First-principles data

formula  space group  measured  theory  atomic volume [Å³/atom]
Gd2W3O12  No. 60  -  r2SCAN meta-GGA  22
KTl2LaS3  No. 11  -  r²SCAN+rVV10  31
Zn2Sn2AsP3  C2  -  HSE06 hybrid DFT  23
Zr3Pd3Sb4  No. 220  -  r2SCAN meta-GGA  21
KSbO(OH)4  No. 2  -  r2SCAN meta-GGA  11
Tl2Ti2GeMoO10  Pna21  -  r²SCAN+U  16
Na2MgSi  No. 129  -  HSE06+D3  19
ZnMo2O4  No. 62  -  r²SCAN+U  12
Mg2IrSn  No. 136  -  r²SCAN+rVV10  21
CsNdO2  No. 194  volume 20.03 Å³/atom (diffraction)  r2SCAN meta-GGA  20
Hf3Sb2O9  No. 5  -  r2SCAN meta-GGA  12
O3-NaScO2  -  volume 11.77 Å³/atom (diffraction)  HSE06 hybrid DFT  12
SiTeS  No. 154  -  r2SCAN meta-GGA  43
Mg3MoN4  No. 121  -  HSE06 hybrid DFT  13
Li2In3Ge3  No. 164  -  GGA-PBEsol  23
La3AlCrTe7  No. 173  -  r2SCAN meta-GGA  32
Cs2MgHg2Te4  No. 15  -  r²SCAN+rVV10  38
CO2-I  -  volume 14.82 Å³/atom (150 K, diffraction)  rev-vdW-DF2  15
BaAgScTe3  Cmcm  -  r2SCAN meta-GGA  31
TiMo2ZnC2  No. 194  -  r2SCAN meta-GGA  12
Os2Si3  No. 60  volume 13.74 Å³/atom (diffraction)  r2SCAN meta-GGA  14
Co3Al3Si4  Im-3m  -  r2SCAN meta-GGA  13
RbCu3O2  No. 164  -  r²SCAN+U  19
Sr4BeSi3B2O14  P1  -  r2SCAN meta-GGA  12